r²SCAN+D3(BJ)-ATM run on KF [Fm-3m], -2% uniaxial strain along [001] finished: V/N = 18 Å3/atom [experiment: unstrained KF (Fm-3m): volume 19.11 Å³/atom (diffraction)]